Formula, Symmetry, System, Theory, Remark, Volume [Å³ per atom], observed
cubic gallium mononitride, -, -, PET-MAD-S 1.6+D3(BJ) (machine-learned potential), -, 11.3, GaN (P63mc): volume 11.52 Å³/atom (diffraction)
ZrN (zirconium(III) nitride), No. 216, -, PBE, -, 15.3, ZrN (Fm-3m): volume 11.99 Å³/atom (diffraction)
Mo3ReSe8, Pmm2, -, rev-vdW-DF2, -, 20.4, -
VNBr, No. 65, external pressure of 6 GPa, CHGNet 0.3.0 (machine-learned potential), doubtful: it relaxed to a cell whose proportions differ from the given one's by over 8%, 15.2, -
CoV2, No. 225, -, SCAN, -, 13.8, -
wurtzite indium monoantimonide, No. 186, -0.75% strain applied along the [1-100] axis, r2SCAN, -, 35.1, unstrained InSb (F-43m): volume 33.98 Å³/atom (diffraction)
S (elemental sulfur), No. 152, -, PBE+D3(BJ), -, 23.8, "S (Fddd): volume 25.76 Å³/atom (298 K, diffraction)"
In7BAs8, Pmm2, -, PBE, -, 27.9, -
Ge2CO6, No. 21, external pressure of 5 GPa, PBE, -, 12.8, -
InTlBi2, No. 156, external pressure of 1.5 GPa, PBEsol, -, 37.5, -
B6N5As, No. 189, -, LDA, -, 10.0, -
TiZrC2, P4/mmm, -, PBE, -, 11.7, -
TiVF6Cl2, No. 225, -, PBE, -, 13.1, -
V2W2CN3, No. 25, ε_biax = +2% in the (001) plane, PBEsol, -, 9.6, -
Al4Se3S, No. 156, -, PET-MAD-S 1.6+D3(BJ) (machine-learned potential), -, 24.1, -
Hf2Zr3SiCN3, Imm2, -, PBEsol, -, 13.2, -
CaMgZn4As4, No. 10, ε_biax = -1.2% in the (001) plane, PET-OMAD-S (machine-learned potential), -, 19.3, -
Li2TaNbO6, No. 83, external pressure of 5 GPa, MACE-MPA-0 (machine-learned potential), -, 11.3, -
MgNiO2, No. 156, -, PBE, -, 9.5, -
Ga2ScB3N6, No. 156, -, PBE, -, 9.2, -
Cs2TiCl3Br3, R3m, at 3 GPa, MACE-MPA-0 (machine-learned potential), -, 29.4, -
PtPdSi2, No. 11, -, LDA, -, 14.6, -
NaBiS2 (sodium bismuth disulfide), No. 141, -, PBE+D3(BJ), -, 23.1, -
Se, P3221, at 4.5 GPa, PBE+D3(BJ), -, 21.5, "Se (P21/c) at ambient pressure: volume 29.25 Å³/atom (150 K, diffraction)"
MoN (molybdenum mononitride), No. 194, ε_biax = -2.4% in the (0001) plane, r2SCAN, -, 9.6, unstrained MoN (P63mc): volume 10.01 Å³/atom (diffraction)
CuAu-type InGaAs2, -, -, PBE, -, 26.6, -
Sn2GeSiO8, No. 35, ε_biax = +3% in the (010) plane, PBEsol, -, 10.9, -
Pb3Se2Te, No. 164, ε_biax = +1.5% in the (0001) plane, PW91, -, 32.1, -
WMoSe6, No. 51, external pressure of 0.5 GPa, optB88-vdW, -, 33.3, -
MgTiTa2O8, P2, -, MACE-MPA-0 (machine-learned potential), -, 11.4, -
CoSb2, Pnnm, -, MACE-MPA-0 (machine-learned potential), -, 20.7, -
Hf2Zr3O10, No. 166, ε_biax = +1.5% in the (11-20) plane, SevenNet-l3i5+D3(BJ) (machine-learned potential), -, 11.2, -